Calculated properties

At the DFT-PBEsol level, Ti₃ZrN₂ (Imma) shows a density of electronic states g(E) within roughly 0.4 eV on either side of the Fermi level of 0.533 states/eV per atom.
At the SCAN+rVV10 level, half-Heusler HfIrAs (F-43m) shows a V/N of 18.2 A^3/atom.
At the DFT (LDA) level, K2HfNbO6 (Fm-3m) shows a density of electronic states g(E) within roughly 0.2 eV on either side of the Fermi level of 0.491 states/eV per atom.
At the PET-OMat-S (machine-learned potential) level, Cu₂ZrSi₂ (I4/mmm) shows a formation energy per atom of -0.49 eV/atom.
According to DFT (LDA), PdHf₂Si₂ (Immm) has a density of electronic states g(E) within roughly 0.2 eV on either side of the Fermi level of 0.536 states/eV per atom.
At the vdW-DF-cx level, TiSn3S6Te2 (P3m1) (-4.5% uniaxial strain along [11-20], other dimensions held) shows a computed energy band gap of 0.00 eV.
At the DFT (r2SCAN) level, Mg2HgS3 (Cc) shows a highest Γ-point phonon frequency of the simulation cell of 352.9 cm^-1.
At the DFT-PBEsol level, BaCaBi2O4I2 (Amm2) (+3% biaxial strain in the (001) plane, other dimensions held) shows a computed energy band gap of 2.65 eV.
At the r2SCAN+SOC level, AlGa₃SbAs₃ (Pmm2) (remark: doubtful: it includes the strain energy of another functional's geometry) shows a formation energy per atom of -0.40 eV/atom.
At the DFT (r2SCAN) level, Al₂GaIn₃P₆ (P3m1) shows a directionally averaged hole effective mass (harmonic mean) of 0.331 m_0.
At the DFT (LDA) level, ZnAgAu₂ (Pm) shows a V/N of 15.8 A^3/atom.
According to mTASK, baddeleyite-type hafnium(IV) oxide (shear strain of +3.38% between the [001] and [010] directions) has a computed energy band gap of 5.73 eV. In the lab, unstrained HfO2 (P21/c) shows a band gap of 5.9 eV.
According to r2SCAN+D3(BJ), Al₃Cd₃Sb₃SO₂ (Cm) has a V/N of 23.6 A^3/atom.
According to DFT (LDA), Sc₆Mg₂C (Fm-3m) (remark: without LO-TO splitting) has an ω_max(Γ) of 470 cm^-1.
According to HSEsol, PtFrH₂ (Cmcm) has a computed energy band gap of 0.00 eV.
At the r2SCAN+SOC level, LT-zirconium(IV) molybdate (uniaxial strain ∥ [001]: +1%) shows a V/N of 18.2 A^3/atom. Experimentally, unstrained ZrMo2O8 (Pmn21) has a volume of 17.87 Å³/atom (diffraction).